First-principles data

Compound & Symmetry & System & Functional & Remark & Result & lab value \\
\hline
(110)-oriented HfTi$_{2}$N$_{3}$ surface & I4/mmm & d$_{slab}$ = 6.5 Å & PBE & - & avg. NN distance r$_{NN}$ 2.082 angstrom; film thickness t from the outermost nuclear positions 4.584 angstrom; shortest interatomic distance 1.995 angstrom & - \\
(100)-oriented Ca$_{4}$PSbO surface & I4mm & d$_{slab}$ = 6.8 Å & MACE-MPA-0 (machine-learned potential) & - & surface formation energy 0.77 J/m² & - \\
TiO$_{2}$ & Fd$\bar{3}$m & gallium substitutional on titanium (GaTi), substituted fraction x = 1/8 & PBEsol & - & computed largest energy gap near the Fermi level 3.425 eV; computed gap between the highest occupied and lowest unoccupied levels 0.000 eV & undoped TiO2 (anatase, I41/amd): band gap = 3.2 eV \\
Ga$_{6}$Te$_{3}$SeS$_{2}$ & - & isolated sheet & LDA & doubtful & electron affinity 3.94 eV & - \\
BiSbS3 & - & Pb substituting for Bi in a sheet, 1 in 4 & vdW-DF-cx & doubtful: it includes the strain energy of another functional's geometry & energy of substitution 0.36 eV & - \\
Mg$_{2}$Cd$_{2}$ZnCuO$_{6}$ & Cm & - & MACE-MPA-0 (machine-learned potential) & - & E$_{f}$ -1.62 eV per atom & - \\
Ca$_{6}$N$_{2}$AsP & Pmn2$_{1}$ & - & PBE & - & CBM effective mass 0.42 mₑ & - \\
(110)-oriented vacancy-ordered double perovskite Cs$_{2}$PtBr$_{6}$ surface & Fm$\bar{3}$m & d$_{slab}$ = 11.3 Å & PBE0@PBE & - & ionisation energy 7.56 eV & - \\